Computed values

When orthorhombic GeTe (germanium monotelluride) in #62 is calculated with PBE, the formation energy from the elements is -0.08 eV/atom. As measured, GeTe (R3m) has a formation enthalpy of -7.8 kcal/mol (298 K).

When orthorhombic Ni<sub>2</sub>CuAl in #25 is calculated with PET-OMat-S (machine-learned potential), the formation energy from the elements is -0.27 eV/atom. When Ni2CuAl (alloy, Pm-3m) is measured, the formation enthalpy is -155.6 kJ/mol (high-temperature direct reaction calorimetry).

We ran revTPSS on Be2LaScO5 in Cc (remark: doubtful: it includes the strain energy of another functional's geometry) and found that its formation energy from the elements is -3.07 eV/atom.

When MoSi2-type Au2Al in I4/mmm is calculated with PBE (remark: doubtful: it includes the strain energy of another functional's geometry), the formation energy from the elements is -0.29 eV/atom. Experimentally, Au2Al (γ) has a formation enthalpy of -104.7 kJ/mol.

We ran PBEsol on Ti2GeSiO8 in C2 and found that its formation energy from the elements is -2.63 eV/atom.

We ran PBEsol on Ba2Ca2TiRuO8 in Amm2 (remark: doubtful: it includes the strain energy of another functional's geometry) and found that its formation energy from the elements is -2.60 eV/atom.

When a sheet of Cd2MgZnCl8 is calculated with PBE, the formation energy from the elements is -1.30 eV/atom.

We ran PBEsol on orthorhombic MgCdF<sub>4</sub> in #65 and found that its formation energy from the elements is -2.83 eV/atom.

We ran PET-MAD-S 1.6 (machine-learned potential) on NbSn2 in Fddd and found that its formation energy from the elements is -0.11 eV/atom.

We ran LDA on a two-dimensional (2D) nanosheet of monoclinic ZrSnS<sub>4</sub> in #12 (1L) (remark: doubtful: it includes the strain energy of another functional's geometry) and found that its formation energy from the elements is -1.04 eV/atom.

We ran PBEsol on NiCuSi in F-43m and found that its formation energy from the elements is -0.14 eV/atom.

When Li2AlBS4 in I-4 is calculated with PBE, the formation energy from the elements is -1.03 eV/atom.

When Nb5TeSeS2 in Cm is calculated with LAK (remark: doubtful: it includes the strain energy of another functional's geometry), the formation energy from the elements is -0.68 eV/atom.

We ran PBE on rutile magnesium fluoride and found that its formation energy from the elements is -3.55 eV/atom. In experiments on it, the formation enthalpy is -1120 kJ/mol, or -3.87 eV/atom (298 K).

When monoclinic Mo<sub>4</sub>S<sub>5</sub>Te<sub>3</sub> in #6 is calculated with r2SCAN (remark: doubtful: it includes the strain energy of another functional's geometry), the formation energy from the elements is -0.65 eV/atom.

When orthorhombic CaCuPt<sub>4</sub> in #65 is calculated with revPBE, the formation energy from the elements is -0.49 eV/atom.

We ran PBEsol on orthorhombic Cs<sub>2</sub>Pb<sub>2</sub>Cl<sub>3</sub>I<sub>2</sub>Br in #47 and found that its formation energy from the elements is -1.38 eV/atom.

When orthorhombic Ba<sub>2</sub>ZnAsBi in #46 is calculated with PBEsol, the formation energy from the elements is -0.88 eV/atom.

When rhombohedral Cs<sub>6</sub>OBrCl<sub>3</sub> in #167 is calculated with SevenNet-0 (machine-learned potential), the formation energy from the elements is -1.73 eV/atom.

When L11 NiCu is calculated with PBEsol, the formation energy from the elements is 0.01 eV/atom.

We ran PBEsol on orthorhombic Ga<sub>2</sub>ScAlP<sub>4</sub> in #24 and found that its formation energy from the elements is -0.52 eV/atom.

When tiemannite (mercuric selenide) is calculated with LDA (remark: doubtful: it includes the strain energy of another functional's geometry), the formation energy from the elements is -0.20 eV/atom. Measurements on it find a formation enthalpy of -58.6 kJ/mol (sphalerite).

When a sheet of Pt2Se3Te in P3m1 (1 layer) is calculated with LDA (remark: doubtful: it includes the strain energy of another functional's geometry), the formation energy from the elements is -0.33 eV/atom.

When ZrVC2 in R-3m is calculated with PBE (remark: doubtful: it includes the strain energy of another functional's geometry), the formation energy from the elements is -0.65 eV/atom.